DFT results

We ran rVV10 on W replacing Sn (site 1 of 2) in SnS<sub>2</sub> (R-3m) (1 in 12) (remark: doubtful) and found that its substitution energy E<sub>sub</sub> is -0.03 eV. When α-SnO (P4/nmm) is calculated with r²SCAN+D3(BJ), the mean atomic volume is 17.2 Å3/atom. As measured, it has a volume of 18.13 Å³/atom (296 K, diffraction).